With revPBE, we obtain for cementite-type Pd3Si a formation energy of -0.59 eV atom⁻¹. Measurements on it find a formation enthalpy of -253 kJ/mol (298 K). With optB86b-vdW, we obtain for monoclinic K3Cr2P3S12 (P21/c, #14) (remark: it relaxed far from the starting structure) a formation energy of -0.74 eV atom⁻¹. Calculations on cubic CaTiO3 (Pm-3m, #221) with DFT-PBE yield a formation energy of -3.08 eV atom⁻¹. Experimentally, CaTiO3 (Pnma) has a formation enthalpy of -1660.6 kJ/mol (298 K). Calculations on AlVTe2O8 (P21/c) with HSE06, corrected for spin-orbit coupling yield a formation energy of -1.82 eV atom⁻¹. With RPBE, we obtain for CsMnBr3 (P63/mmc) a formation energy of -1.29 eV atom⁻¹. Calculations on D022 VAl3 (I4/mmm) (on the r2SCAN structure) with RPA yield a formation energy of -0.31 eV atom⁻¹. Experiment gives VAl3 (I4/mmm) a formation enthalpy of -111 kJ/mol (at 298 K, by calorimetry). Calculations on Ni2MnIn (Fm-3m) with revPBE+D3 (remark: D3 may have made this false) yield a formation energy of -0.11 eV atom⁻¹. As measured, it has a formation enthalpy of -98 kJ/mol (give or take 0.021, by direct reaction calorimetry). Calculations on monoclinic TaNi3 (P21/m, #11) with RPBE yield a formation energy of -0.35 eV atom⁻¹. With DFT (LDA), we obtain for CaC2-type LuC2 a formation energy of -0.18 eV atom⁻¹. Measurements on it find a formation enthalpy of -117 kJ/mol, or -0.404 eV/atom (298 K). Calculations on rock-salt VN with OFR2 yield a formation energy of -1.18 eV atom⁻¹. When it is measured, the formation enthalpy is -52 kcal/mol, or -1.13 eV/atom (298 K). With DFT-PBE, we obtain for kagome-staircase Ni3V2O8 a formation energy of -1.60 eV atom⁻¹. With HSEsol, we obtain for AgI (F-43m) a formation energy of -0.36 eV atom⁻¹. Measurements on it find a formation enthalpy of -14.91 kcal/mol (zinc blende (γ)).